Simulation summary

- Hf4Mo2Ga3C3 in C2/c: r²SCAN electronic density of states N(E_F) with SO coupling 0.28 per eV per atom
- Ag2AuPSe4 in I-4: r2SCAN+rVV10 electron occupation of the 4d subshell per silver atom 9.8, centre of gravity of the occupied Ag 4d states with respect to the top of the valence band -3.66 eV, electron occupation of the 5d subshell per gold atom 9.7, centre of gravity of the occupied Au 5d states with respect to the top of the valence band -3.40 eV, electron occupation of the 3p subshell per phosphorus atom 2.9, electron occupation of the 4p subshell per selenium atom 4.6
- V3Mn4Co in P4/mmm: r²SCAN formation energy -0.20 eV atom⁻¹
- AgNiAuF6 in P-31c: r2SCAN+U formation energy -1.48 eV atom⁻¹
- CrN in Pmmn: r²SCAN bulk modulus 142 GPa; vs measured: CrN (Pnma): bulk modulus 262 GPa (powder, 295 K, synchrotron XRD in a diamond-anvil cell)
- Ti4Nb4Ir in I4/mmm: r²SCAN D(E_F) 1.39 per eV per atom
- La2MgIn3 in Fmmm: r²SCAN ε_1 at 633 nm -4.4, ε″(633 nm) 21
- MnNiRh14 in P4/mmm: r²SCAN D(E_F) 1.21 per eV per atom